Computed values

- orthorhombic Ba2Au2Sn (Immm, orthorhombic), +3% biaxial strain in the (100) plane: HSE06 lowest zone-centre optic mode frequency (negative when imaginary) 50.51 cm-1
- cubic TaNb6Zn (Pm-3, cubic): PBEsol lowest zone-centre optic mode frequency (negative when imaginary) 95.19 cm-1
- HgZn3S3Te (R3m), +1.6% uniaxial strain along [1-100], other dimensions held: PBEsol lowest zone-centre optic mode frequency (negative when imaginary) 11.03 cm-1
- cubic YNiSb (F-43m, cubic), -2.4% biaxial strain in the (001) plane: LDA average volume per atom 19.2 Å³ per atom; vs experiment: unstrained YNiSb (F-43m): volume = 20.96 Å³/atom (diffraction)
- monoclinic V4Ni (C2/m, monoclinic): PBEsol average volume per atom 12.3 Å³ per atom
- orthorhombic hafnium(IV) selenide (Pnma, orthorhombic): PBEsol (remark: without LO-TO splitting) maximum zone-center phonon frequency (no LO-TO splitting) 230 cm-1
- wolframite-type gallium orthotantalate, -0.5% uniaxial strain along [100]: HSE06 theoretical energy band gap 5.16 eV; vs experiment: unstrained GaTaO4 (P2/c): band gap = 4.61 eV (powder, diffuse reflectance)
- trigonal CsZnAlF6 (P312, trigonal): r2SCAN (remark: without LO-TO splitting) maximum zone-center phonon frequency (no LO-TO splitting) 587 cm-1
- triclinic SrAs2Se3S (P1, triclinic): PET-OMAD-S (machine-learned potential) formation energy from the elements -0.63 eV atom⁻¹
- orthorhombic Sc2Co2MnCuGe4 (C222, orthorhombic): PBEsol+DMFT maximum PM-phase persistent d-shell moment 2.573 Bohr magnetons, maximum short-time (τ = 0) d-shell moment 2.983 Bohr magnetons
- tetragonal Al2BAs3 (I-4m2, tetragonal), at 2 GPa: rSCAN theoretical energy band gap 1.08 eV
- tetragonal Na2HgSiTe4 (I-42m, tetragonal): r2SCAN average volume per atom 35.6 Å³ per atom
- cubic K3SbTe4 (I-43m, cubic): r2SCAN0 theoretical Eg (direct) 1.899 eV
- tetragonal Rb5KSOTe (P4mm, tetragonal): PBEsol (remark: without LO-TO splitting) maximum zone-center phonon frequency (no LO-TO splitting) 305 cm-1
- SrRuZnH6 (R3m), on the lattice of SrRuCdH6: PBE0 theoretical Eg (direct) 4.320 eV
- orthorhombic ordered Cd0.75Zn0.25Se (Amm2, orthorhombic): vdW-DF2 formation energy from the elements -0.64 eV atom⁻¹
- tetragonal ordered GaP0.2As0.8 (I-4m2, tetragonal), -1.6% biaxial strain in the (001) plane: HSE06 out-of-plane strain ε⊥ for the (001) orientation 1.345 %
- rhombohedral ordered AlP0.8Sb0.2 (R3m, rhombohedral): PBEsol D(E) averaged from about 0.2 eV below to about 0.2 eV above EF 0.054 states/eV per atom, Hill shear modulus 38.08 GPa, Young's modulus E in the Hill approximation 97.98 GPa, stiffness matrix element C11 131.0 GPa, stiffness matrix element C12 50.91 GPa, stiffness matrix element C13 43.47 GPa
- NaLuPo2 (R-3m): revTPSS (remark: doubtful: it includes the strain energy of another functional's geometry) formation energy from the elements -1.09 eV atom⁻¹
- orthorhombic InGaBP3 (Imm2, orthorhombic): PET-MAD-S 1.6 (machine-learned potential) average volume per atom 18.6 Å³ per atom
- Rb2TeO4 (I4/mmm): mBEEF average volume per atom 16.5 Å³ per atom
- triclinic HgTlAlSeTe3 (P1, triclinic): PET-OMAD-S (machine-learned potential) (remark: without LO-TO splitting) maximum zone-center phonon frequency (no LO-TO splitting) 335 cm-1
- NaRhCl6 (R-3): SevenNet-0 (machine-learned potential) (remark: doubtful: it relaxed to a cell whose proportions differ from the given one's by over 8%) K0 14 GPa
- Ca2La4Pb2ON (I4/mmm), on the lattice of Ca2La4Sn2ON: PBEsol D(E) averaged from about 0.2 eV below to about 0.2 eV above EF 0.648 states/eV per atom